{"compound": "monoclinic InCr5S8", "space_group": "C2/m, monoclinic", "method": "GGA-PBEsol", "formation energy per atom [eV atom⁻¹]": -0.66}
{"compound": "trigonal ZrSn3S5Te3", "space_group": "P3m1, trigonal", "system": "at a pressure of 1 GPa", "method": "r2SCAN+D3(BJ)", "change in cell volume [%]": -3.212}
{"compound": "orthorhombic carbon ditelluride", "space_group": "Pbcn, orthorhombic", "method": "HSE06+D3", "calculated density [g/cc]": 3.831, "average nearest-neighbor distance [Å]": 1.896, "lattice constant a [Å]": 6.625, "b lattice parameter [Å]": 8.572, "c-axis length [Å]": 8.158, "Te-site bond distance averaged over the first neighbor shell [Å]": 1.896}
{"compound": "trigonal In3Ga3Sb2As4", "space_group": "P3m1, trigonal", "method": "BLYP", "calculated bandgap energy [eV]": 0.00}
{"compound": "tetragonal TiV5Cr2", "space_group": "I4/mmm, tetragonal", "method": "MACE-MPA-0 (machine-learned potential)", "elastic tensor component C44 [GPa]": 34.95, "Poisson's ratio (Hill)": 0.382, "vL (polycrystal) [km s⁻¹]": 6.273, "transverse wave speed cT in a polycrystalline solid [km s⁻¹]": 2.742, "Debye temperature from elastic constants [K]": 389.9}
{"compound": "C4H10", "space_group": "P21/c", "system": "at 3 GPa", "method": "HSE06+D3", "V/N [Å^3/atom]": 6.3}
{"compound": "tetragonal HfZrSi2As2", "space_group": "P4mm, tetragonal", "system": "at the lattice parameters of HfZrGe2As2", "method": "r²SCAN", "DOS within ~0.2 eV of EF [states/eV per atom]": 0.343}
{"compound": "orthorhombic Al3B4Sb5As2", "space_group": "Imm2, orthorhombic", "method": "r²SCAN", "calculated density [g/cc]": 4.960, "average nearest-neighbor distance [Å]": 2.373, "lattice constant a [Å]": 3.860, "b lattice parameter [Å]": 3.874, "c-axis length [Å]": 39.53, "Sb-site bond distance averaged over the first neighbor shell [Å]": 2.434}
{"compound": "tetragonal Nb5Mn", "space_group": "P4/mmm, tetragonal", "system": "+2% [100] uniaxial strain", "method": "DFT-LDA", "DOS within ~0.2 eV of EF [states/eV per atom]": 0.977}
{"compound": "rhombohedral KLuTe2", "space_group": "R-3m, rhombohedral", "system": "at the lattice parameters of KGdTe2", "method": "DFT-LDA", "calculated minimum vertical band gap [eV]": 2.250}
{"compound": "L12 FePd3", "system": "-0.8% [110] uniaxial strain", "expt.": "unstrained FePd3 (Cu3Au type, Pm-3m): ordered moment 2.72 μB (for Fe, ordered state)", "method": "GGA-PBEsol", "DOS within ~0.2 eV of EF [states/eV per atom]": 0.853, "avg. Fermi velocity vF [10⁵ m/s]": 2.776, "spin polarisation near the Fermi level [%]": -51.23, "largest atomic spin magnetic moment [Bohr magnetons]": 3.326, "strain energy Es [meV atom⁻¹]": 0.687, "longitudinal stress in uniaxial tension (+) or compression (−) [GPa]": -1.949}
{"compound": "triclinic C14H22Cl2Cu2N4O2", "space_group": "P-1, triclinic", "method": "r2SCAN+D3(BJ)", "min. optical phonon freq. at Γ (imag. as negative) [cm-1]": 40.05}
{"compound": "hexagonal Pd5AuSn3", "space_group": "P63/mcm, hexagonal", "method": "DFT-LDA", "DOS within ~0.4 eV of EF [states/eV per atom]": 0.357}
{"compound": "trigonal NbSeS", "space_group": "P-3m1, trigonal", "system": "P-3m1-type order, 12% pairs of dissimilar atoms", "method": "DFT-LDA", "remark": "doubtful: it includes the strain energy of another functional's geometry", "energy difference ΔE with respect to the P-3m1 arrangement having 25% dissimilar-atom pairs [meV atom⁻¹]": -3.271}
{"compound": "tetragonal V2Al", "space_group": "I4/mmm, tetragonal", "method": "GGA-PBEsol", "V/N [Å^3/atom]": 13.8}
{"compound": "cubic PuCd3", "space_group": "Pm-3m, cubic", "method": "r²SCAN", "remark": "not the ground state; doubtful", "frequency of the highest optical mode at Γ in the computed cell [cm-1]": 114.1}
{"compound": "rhombohedral Mg3V2S8", "space_group": "R-3m, rhombohedral", "method": "r²SCAN", "V/N [Å^3/atom]": 21.7}
{"compound": "orthorhombic TiV4Mo", "space_group": "Cmmm, orthorhombic", "method": "TM", "V/N [Å^3/atom]": 14.2}
{"compound": "orthorhombic HfIrSi", "space_group": "Pnma, orthorhombic", "expt.": "Debye temperature 323 K (orthorhombic Co2Si-type, ceramic, calorimetric, low-temperature heat capacity)", "method": "r²SCAN", "Debye temperature from elastic constants [K]": 393.1}
{"compound": "Mg2C", "space_group": "Fm-3m", "system": "-1% uniaxial strain along [111]", "method": "SCAN+rVV10", "strain energy Es [meV atom⁻¹]": 0.677, "longitudinal stress in uniaxial tension (+) or compression (−) [GPa]": -1.687}
{"compound": "tetragonal HfTa4W5", "space_group": "P4/mmm, tetragonal", "system": "shear strain of +2.4% between the [100] and [001] directions", "method": "MS-B86bl", "DOS within ~0.2 eV of EF [states/eV per atom]": 0.881}
{"compound": "rhombohedral In2Ga5P6Sb", "space_group": "R3m, rhombohedral", "system": "+2.25% biaxial (0001) strain at constant perpendicular cell length", "method": "GW (G0W0@r2SCAN)", "calculated bandgap energy [eV]": 0.73}
{"compound": "Na2InBiI6", "space_group": "R3", "method": "rSCAN", "remark": "doubtful: it includes the strain energy of another functional's geometry", "formation energy per atom [eV atom⁻¹]": -1.03}
{"compound": "V6Ga2C", "space_group": "I4/mmm", "system": "-1.5% biaxial strain in the (100) plane", "method": "r²SCAN", "c-axis length [Å]": 6.838, "calculated density [g/cc]": 6.624, "average nearest-neighbor distance [Å]": 2.150, "shortest C–neighbor distance in the first coordination shell [Å]": 1.954, "longest center-to-vertex distance in the C coordination polyhedron [Å]": 2.043}
{"compound": "hexagonal LuZnGe", "space_group": "P63/mmc, hexagonal", "system": "at the lattice parameters of LaZnGe", "method": "GGA-PBEsol", "elastic tensor component C33 [GPa]": 67.53, "elastic tensor component C44 [GPa]": 22.49, "Poisson's ratio (Hill)": 0.186, "vL (polycrystal) [km s⁻¹]": 3.201, "transverse wave speed cT in a polycrystalline solid [km s⁻¹]": 1.989, "Debye temperature from elastic constants [K]": 231.8}
{"compound": "Cd4PbTe5", "space_group": "R-3m", "system": "at 3 GPa", "method": "HSE", "calculated bandgap energy [eV]": 0.00}
{"compound": "monoclinic In3Ga2PAs4", "space_group": "Cm, monoclinic", "method": "PET-OMAD-S (machine-learned potential)", "modulus of rigidity (Hill average) [GPa]": 29.44, "Hill-averaged Young's modulus [GPa]": 75.68, "Poisson's ratio (Hill)": 0.285, "empirically estimated Vickers hardness [GPa]": 4.446, "vL (polycrystal) [km s⁻¹]": 4.285, "transverse wave speed cT in a polycrystalline solid [km s⁻¹]": 2.350}
{"compound": "monoclinic LaAuS2", "space_group": "Pc, monoclinic", "method": "optPBE-vdW", "electron effective mass [m_e]": 0.63}
{"compound": "monoclinic Rb2Ag2HfTe4", "space_group": "C2/m, monoclinic", "method": "r²SCAN", "V/N [Å^3/atom]": 32.1}
{"compound": "PbBi2ZrO6", "space_group": "R3", "system": "on the lattice of CaBi2ZrO6", "method": "SCAN", "calculated minimum vertical band gap [eV]": 2.725}
{"compound": "rhombohedral zinc germanium nitride", "space_group": "R-3m, rhombohedral", "method": "rSCAN", "DOS within ~0.2 eV of EF [states/eV per atom]": 0.126}
{"compound": "tetragonal CoIn6", "space_group": "P4/mmm, tetragonal", "system": "-2% [100] uniaxial strain", "method": "HISS", "DOS within ~0.2 eV of EF [states/eV per atom]": 0.453, "strain energy Es [meV atom⁻¹]": 1.755, "longitudinal stress in uniaxial tension (+) or compression (−) [GPa]": -0.909}